Compound & Symmetry & System & Theory & Remark & Result & lab value \\
\hline
YCl3 & Pm-3m & - & PET-OMat-S (machine-learned potential) & - & G$_{VRH}$ 16.58 GPa; aggregate Young's modulus Y (VRH) 43.11 GPa; single-crystal elastic constant C11 95.55 GPa; single-crystal elastic constant C12 6.13 GPa; single-crystal elastic constant C44 7.26 GPa & - \\
WTiSe$_2$ & P$\bar{3}$m1 & - & PET-OMat-S (machine-learned potential) & - & G$_{VRH}$ 81.47 GPa; aggregate Young's modulus Y (VRH) 205.9 GPa; single-crystal elastic constant C11 210.8 GPa; single-crystal elastic constant C12 83.55 GPa; single-crystal elastic constant C13 122.6 GPa; single-crystal elastic constant C33 246.6 GPa & - \\
wurtzite SiGe & - & - & GFN1-xTB (tight binding) & - & G$_{VRH}$ 38.09 GPa; aggregate Young's modulus Y (VRH) 97.86 GPa; single-crystal elastic constant C11 133.2 GPa; single-crystal elastic constant C12 52.28 GPa; single-crystal elastic constant C13 39.72 GPa; single-crystal elastic constant C33 151.8 GPa & - \\
AlGaNP & P3m1 & - & DFT (r2SCAN) & - & G$_{VRH}$ 58.02 GPa; aggregate Young's modulus Y (VRH) 148.9 GPa; single-crystal elastic constant C11 177.4 GPa; single-crystal elastic constant C12 82.73 GPa; single-crystal elastic constant C13 61.06 GPa; single-crystal elastic constant C33 278.4 GPa & - \\
vacancy-ordered double perovskite rubidium hexabromoplatinate & Fm$\bar{3}$m & - & DFT-PBEsol & - & G$_{VRH}$ 7.09 GPa; aggregate Young's modulus Y (VRH) 18.10 GPa; single-crystal elastic constant C11 20.29 GPa; single-crystal elastic constant C12 10.07 GPa; single-crystal elastic constant C44 8.83 GPa & - \\
aluminum nitride (AlN) & P6$_3$/mmc & - & MACE-MPA-0 (machine-learned potential) & - & G$_{VRH}$ 232.0 GPa; aggregate Young's modulus Y (VRH) 542.9 GPa; energy difference ΔE with respect to the wurtzite phase 275.4 meV per atom & AlN (P63mc): shear modulus = 137 GPa (ceramic, 298 K, hot-pressed), Young's modulus = 330 GPa (commercial ceramic) \\
Ag2InGaS4 & I-4 & - & PET-MAD-S 1.6+D3(BJ) (machine-learned potential) & - & G$_{VRH}$ 14.60 GPa; aggregate Young's modulus Y (VRH) 40.61 GPa; single-crystal elastic constant C11 77.12 GPa; single-crystal elastic constant C12 57.64 GPa; single-crystal elastic constant C13 55.25 GPa; single-crystal elastic constant C33 67.55 GPa & - \\
copper thiophosphate (Cu$_3$PS$_4$) & Pm & - & PET-OMAD-S (machine-learned potential) & - & G$_{VRH}$ 25.13 GPa; aggregate Young's modulus Y (VRH) 68.35 GPa; Poisson's ratio ν$_H$ in the Hill approximation 0.360; polycrystalline longitudinal sound velocity 5.189 km s⁻¹; transverse acoustic velocity v$_T$ in polycrystalline form 2.429 km s⁻¹; Debye characteristic temperature from elastic data 316.3 K & - \\
In$_2$PSb & P3m1 & - & PET-OMAD-S (machine-learned potential) & - & G$_{VRH}$ 20.45 GPa; aggregate Young's modulus Y (VRH) 53.98 GPa; single-crystal elastic constant C11 78.14 GPa; single-crystal elastic constant C12 39.45 GPa; single-crystal elastic constant C13 28.85 GPa; single-crystal elastic constant C33 99.52 GPa & - \\
HgZn3SeSTe2 & Cm & - & PET-OMat-S (machine-learned potential) & - & G$_{VRH}$ 20.76 GPa; aggregate Young's modulus Y (VRH) 54.04 GPa; Poisson's ratio ν$_H$ in the Hill approximation 0.301; polycrystalline longitudinal sound velocity 3.548 km s⁻¹; transverse acoustic velocity v$_T$ in polycrystalline form 1.891 km s⁻¹; Debye characteristic temperature from elastic data 209.0 K & - \\
Cd5SeTe4 & I4/mmm & - & MACE-MPA-0 (machine-learned potential) & - & G$_{VRH}$ 18.54 GPa; aggregate Young's modulus Y (VRH) 48.62 GPa; single-crystal elastic constant C11 69.68 GPa; single-crystal elastic constant C12 34.44 GPa; single-crystal elastic constant C13 29.62 GPa; single-crystal elastic constant C33 61.59 GPa & - \\
Ti$_2$W$_2$Si$_3$Ge & Pm & - & PET-OMat-S (machine-learned potential) & - & G$_{VRH}$ 72.98 GPa; aggregate Young's modulus Y (VRH) 189.5 GPa & - \\
WTa$_3$Si$_8$ & Immm & - & MACE-MPA-0 (machine-learned potential) & - & G$_{VRH}$ 137.6 GPa; aggregate Young's modulus Y (VRH) 340.3 GPa & - \\
Ga2AlN3 & I-4m2 & - & DFT-PBEsol & - & G$_{VRH}$ 110.1 GPa; aggregate Young's modulus Y (VRH) 277.4 GPa; single-crystal elastic constant C11 376.6 GPa; single-crystal elastic constant C12 53.30 GPa; single-crystal elastic constant C13 151.1 GPa & - \\
Co & Fm-3m & - & SevenNet-0 (machine-learned potential) & - & G$_{VRH}$ 56.43 GPa; aggregate Young's modulus Y (VRH) 146.8 GPa; single-crystal elastic constant C11 168.5 GPa; single-crystal elastic constant C12 99.45 GPa; single-crystal elastic constant C44 78.40 GPa; Poisson's ratio ν$_H$ in the Hill approximation 0.300 & Young's modulus = 199.7 GPa (β (fcc), 298 K), C11 = 225 GPa (298 K), C12 = 160 GPa (298 K), C44 = 92 GPa (298 K), Poisson's ratio = 0.337 (β (fcc), 298 K); Co (P63/mmc): shear modulus = 80 GPa (298 K) \\
AlInO$_3$ & R$\bar{3}$c & - & MACE-MPA-0 (machine-learned potential) & - & G$_{VRH}$ 49.84 GPa; aggregate Young's modulus Y (VRH) 136.6 GPa; single-crystal elastic constant C11 288.2 GPa; single-crystal elastic constant C12 233.2 GPa; single-crystal elastic constant C13 80.20 GPa; single-crystal elastic constant C33 262.4 GPa & - \\
AlGa$_4$Sb$_5$ & I$\bar{4}$m2 & - & DFT-PBE & - & G$_{VRH}$ 28.88 GPa; aggregate Young's modulus Y (VRH) 71.43 GPa; single-crystal elastic constant C11 88.26 GPa; single-crystal elastic constant C12 15.99 GPa; single-crystal elastic constant C13 31.52 GPa; single-crystal elastic constant C33 72.54 GPa & - \\
CdZn4S5 & I-4m2 & - & MACE-MPA-0 (machine-learned potential) & - & G$_{VRH}$ 27.17 GPa; aggregate Young's modulus Y (VRH) 71.72 GPa; single-crystal elastic constant C11 112.1 GPa; single-crystal elastic constant C12 28.92 GPa; single-crystal elastic constant C13 56.42 GPa; single-crystal elastic constant C33 90.08 GPa & - \\
Pd3Hg & Pm-3m & - & PET-OMAD-S (machine-learned potential) & - & G$_{VRH}$ 33.84 GPa; aggregate Young's modulus Y (VRH) 94.78 GPa; single-crystal elastic constant C11 175.7 GPa; single-crystal elastic constant C12 150.2 GPa; single-crystal elastic constant C44 63.61 GPa; Poisson's ratio ν$_H$ in the Hill approximation 0.401 & - \\
VHfO$_4$ & P$\bar{4}$2$_1$m & - & SevenNet-l3i5 (machine-learned potential) & - & G$_{VRH}$ 83.32 GPa; aggregate Young's modulus Y (VRH) 220.6 GPa; single-crystal elastic constant C11 266.2 GPa; single-crystal elastic constant C12 184.3 GPa; single-crystal elastic constant C13 157.8 GPa; single-crystal elastic constant C33 349.3 GPa & - \\
Ca$_2$BaSb$_2$ & P$\bar{3}$m1 & constrained to the BaCa$_2$Bi$_2$ lattice & DFT (LDA) & - & G$_{VRH}$ 17.50 GPa; aggregate Young's modulus Y (VRH) 43.73 GPa; single-crystal elastic constant C11 53.11 GPa; single-crystal elastic constant C12 22.12 GPa; single-crystal elastic constant C13 19.28 GPa & - \\
HfO2 & P42/nmc & - & AM05 & - & G$_{VRH}$ 70.82 GPa; aggregate Young's modulus Y (VRH) 190.6 GPa; single-crystal elastic constant C11 393.4 GPa; single-crystal elastic constant C12 241.6 GPa; single-crystal elastic constant C13 73.86 GPa & HfO2 (P21/c): shear modulus = 109.2 GPa (powder, sonic resonance at room temperature); HfO2 (phase not stated): Young's modulus = 220 GPa \\
Ga$_3$NP$_2$ & P3m1 & - & DFT-PBEsol & doubtful & G$_{VRH}$ 52.43 GPa; aggregate Young's modulus Y (VRH) 133.7 GPa; single-crystal elastic constant C11 167.0 GPa; single-crystal elastic constant C12 64.05 GPa; single-crystal elastic constant C13 54.37 GPa; single-crystal elastic constant C33 213.2 GPa & - \\
InLuLi$_2$O$_4$ & I$\bar{4}$m2 & - & DFT (r2SCAN) & - & G$_{VRH}$ 39.33 GPa; aggregate Young's modulus Y (VRH) 104.5 GPa; single-crystal elastic constant C11 200.0 GPa; single-crystal elastic constant C12 187.3 GPa; single-crystal elastic constant C13 76.56 GPa & - \\